First-principles data

* YRb2IO6 (Fm-3m): PBE heat of formation -1.61 eV atom⁻¹
* GaBa2LiS4 (P2_1/m): r2SCAN+rVV10 magnetization M 0.00 μB per atom
* RuMnAgBr6 (P312): r2SCAN+U+rVV10 heat of formation -0.66 eV atom⁻¹
* MoN (molybdenum mononitride) (R-3m): r2SCAN mass density 9.10 g cm⁻³, cohesive energy Ec 5.64 eV atom⁻¹, Fermi-level density of states 0.469 per eV per atom; vs measured: MoN (hexagonal): density 9.2 g/cm³ (298 K)
* K3GaF6 (potassium hexafluorogallate) (Fm-3m): r2SCAN+rVV10 mass density 3.10 g cm⁻³, formation energy ΔEcp relative to the most competing phases 29 meV/atom, cohesive energy Ec 4.16 eV atom⁻¹
* VB3O6 (P-1): r2SCAN+U mass density 2.57 g cm⁻³
* KNaSr2Bi2 (I-42d): PBE mass density 4.26 g cm⁻³, formation energy ΔEcp relative to the most competing phases 52 meV/atom, cohesive energy Ec 2.36 eV atom⁻¹
* PdF3 (R-3): a test of r2SCAN's magnetic order (no splitting calculated) HSE06-calculated average altermagnetic (AM) splitting of opposite-spin bands 0.000 eV
* C14 Os2Y: PBE heat of formation -0.30 eV atom⁻¹; vs measured: formation enthalpy -74.4 kJ/mol (powder, direct synthesis calorimetry at 1473 K)
* InPtTm (P-62m): r2SCAN heat of formation -1.14 eV atom⁻¹
* AuOCl (gold oxychloride) (R-3): HSE06 calculated band gap Eg 2.37 eV
* Rh3Y7 (P6_3mc): PBE V/N 26.1 Å³ per atom
* OsYNaH6 (F-43m): r2SCAN V/N 9.6 Å³ per atom
* NiCuO2 (I4_1/amd): r2SCAN calculated band gap Eg 0.18 eV; vs measured: NiCuO2 (phase not stated): band gap 2.4 eV (sol-gel film on p-Si)
* IrSi3As3 (Cm): r2SCAN+rVV10 V/N 18.4 Å³ per atom
* MnV7 (Im-3m): PBEsol heat of formation -0.07 eV atom⁻¹
* NbCsS3 (Cmc2_1): r2SCAN+rVV10 V/N 27.7 Å³ per atom
* LuLiSe2 (I4_1/amd): HSE06 magnetization M 0.00 μB per atom
* Hf2HgSe (P63/mmc): HSE06 calculated band gap Eg 0.00 eV
* RbCrO2 (R-3m), start: HSE06: spin-polarised G₀W₀@HSE06 (with PBE+U's spin-orbit coupling added) Eg (HSE06+G0W0+SOC) 4.36 eV, conduction band edge spin splitting (HSE06+G0W0 with SOC) 0.69 eV, energy of the lowest unoccupied d state above the CBM (G0W0 on HSE06, with SOC) 0.00 eV
* Tl2LuYTe4 (I-42m): HSEsol calculated band gap Eg 1.29 eV
* AlMgLa (Imma): r2SCAN electronic DOS at the Fermi energy normalised by its fuller-side mean 0.61, mean DOS on the fuller side of the Fermi level 0.78 per eV per atom
* LuPt2In (C2/m): r2SCAN heat of formation -1.02 eV atom⁻¹
* RuP2 (Cmc21): PBE heat of formation -0.30 eV atom⁻¹
* SrIrSi3 (I4mm): r2SCAN V/N 18.2 Å³ per atom
* TlK2SbI6 (R3): r2SCAN V/N 47.2 Å³ per atom
* CoLiSeCl (P4/nmm): r2SCAN+rVV10 mass density 4.15 g cm⁻³, cohesive energy Ec 3.78 eV atom⁻¹, Fermi-level density of states 0.349 per eV per atom
* InP (indium phosphide) (P4_2/mnm): r2SCAN+rVV10 V/N 26.9 Å³ per atom; vs measured: InP (F-43m): volume 25.41 Å³/atom (diffraction)
* K2CeAg2S4 (C2/m): HSE06 calculated smallest valence-to-conduction band separation at the same k-point 1.65 eV
* Ni3SrO6 (P2/m): r2SCAN heat of formation -1.48 eV atom⁻¹
* UAsS (P4/nmm): PBEsol f → unoccupied band transition energy within Hubbard-I 0.5 eV
* Al4CuCoNb (P4/mmm): r2SCAN V/N 14.6 Å³ per atom